Simulation summary

Au$_2$BaO$_4$ [I4$_1$/a] / HSE06 / calculated lowest direct bandgap: 3.105 eV
Hf$_2$S$_5$SeTi [Cm], +3% strain applied along the [100] axis / optB88-vdW / calculated lowest direct bandgap: 0.489 eV
ClLi$_2$RbSe [I4mm] / HSE06 / calculated lowest direct bandgap: 3.948 eV
SeTe$_2$ [P6$_3$mc], +2% strain applied along the [1$\bar{1}$00] axis / DSH / calculated lowest direct bandgap: 0.821 eV
Hg$_2$MgO$_3$ [P3m1] / r²SCAN0 / calculated lowest direct bandgap: 0.961 eV
CdZnTe2 [Pmm2], -2% biaxial strain in the (001) plane / GW (G0W0 from r²SCAN) / calculated lowest direct bandgap: 1.907 eV
CuRhS2 [R-3m] / HSE06 / calculated lowest direct bandgap: 2.303 eV
In2Al2PAs3 [P3m1], +2.4% biaxial strain in the (10-10) plane, other dimensions held / HSE06 / calculated lowest direct bandgap: 1.112 eV / E$_{strain}$: 14.21 meV per atom / half-trace of the in-plane stress tensor (compression negative): 3.616 GPa
barium dioxide [Cmcm], -1.2% strain applied along the [010] axis / PBEsol / calculated lowest direct bandgap: 2.815 eV
Cs2LiAlCl6 [Fm-3m], at 1.5 GPa / WC / calculated lowest direct bandgap: 3.849 eV
scandium orthoaluminate [P2$_1$/m], (100)-plane biaxial strain: +3% / SCAN0 / calculated lowest direct bandgap: 7.669 eV
AlLa$_2$O$_6$Sc [P$\bar{6}$m2] / revPBE0+SOC / calculated lowest direct bandgap: 3.711 eV
Mg$_4$SeTe$_3$ [I$\bar{4}$2m], (001)-plane biaxial strain: -1.6% / GW (G0W0 from PBE) / calculated lowest direct bandgap: 3.537 eV
PbSnTe$_2$ [R3m] / TASK / calculated lowest direct bandgap: 1.609 eV
wurtzite CdTe [P63mc] / r2SCAN / calculated lowest direct bandgap: 1.211 eV [experiment: CdTe (wurtzite, P63mc): band gap 1.53 eV (nanostructure, micro-photoluminescence)]
PbSi$_5$ [C2/m], (001)-plane biaxial strain: +1.2% / HSE06 / calculated lowest direct bandgap: 0.641 eV / E$_{strain}$: 3.630 meV per atom / half-trace of the in-plane stress tensor (compression negative): 2.100 GPa
AgCu2PSe4 [I-42m] / PBEsol (remark: doubtful: the gap is so narrow that the bands may be crossed or inverted) / calculated lowest direct bandgap: 0.075 eV
BrCl$_3$CsMgRb [I4mm], (001)-plane biaxial strain: +2% / HSE06 / calculated lowest direct bandgap: 5.755 eV / E$_{strain}$: 3.067 meV per atom / half-trace of the in-plane stress tensor (compression negative): 0.725 GPa
strontium monotelluride [P6$_3$/mmc], pressure: 1.5 GPa / HSE06 / calculated lowest direct bandgap: 2.814 eV [experiment: SrTe (Fm-3m) at ambient pressure: smallest direct gap 3.6 eV (optical spectroscopy)]
MgO$_2$Zn [Pmn2$_1$], +1.6% biaxial (001) strain at constant perpendicular cell length / DD-r²SCANH / calculated lowest direct bandgap: 4.585 eV [experiment: MgO2Zn (alloy, P63mc): band gap 4.5 eV (film)]
Al$_2$GaN$_3$ [P$\bar{3}$m1], +1% strain applied along the [11$\bar{2}$0] axis / B1WC / calculated lowest direct bandgap: 5.381 eV [experiment: Al2GaN3 (alloy, P63mc): band gap 4.87 eV (film, optical transmittance and reflectance)]
CdCsNaSe$_2$ [I$\bar{4}$m2] / PBEsol / calculated lowest direct bandgap: 1.258 eV
GeHfO$_8$Sn$_2$ [P2/m] / HSE06 / calculated lowest direct bandgap: 3.481 eV
digallium trisulfide [Imm2], (001)-plane biaxial strain: +1% / HSE06 / calculated lowest direct bandgap: 2.735 eV [experiment: unstrained Ga2S3 (Cc): band gap 2.8 eV]
Br$_6$KLiSn$_2$ [R3] / HSE06 / calculated lowest direct bandgap: 3.235 eV
palladium(IV) fluoride [Fdd2], +2.4% biaxial (001) strain at constant perpendicular cell length / r²SCAN+D3(BJ)-ATM / calculated lowest direct bandgap: 1.269 eV
ZnPbF6 [R-3] / HSE06 / calculated lowest direct bandgap: 4.090 eV
MgPb$_2$S$_2$Se [P$\bar{3}$m1], lattice parameters set to Pb$_2$CdS$_2$Se values / DSH+SOC / calculated lowest direct bandgap: 0.939 eV
MgN6 [Fddd] / HSE12s / calculated lowest direct bandgap: 5.723 eV
CaMg5As4 [P-3m1], -4.5% biaxial strain in the (10-10) plane / HSE12 / calculated lowest direct bandgap: 2.217 eV / E$_{strain}$: 31.77 meV per atom / half-trace of the in-plane stress tensor (compression negative): -5.442 GPa
Al2BP3 [P3m1], +3% uniaxial strain along [0001], other dimensions held / EV93 / calculated lowest direct bandgap: 1.483 eV
rock-salt barium monotelluride [Fm$\bar{3}$m], pressure: 2 GPa / B3PW91 / calculated lowest direct bandgap: 2.848 eV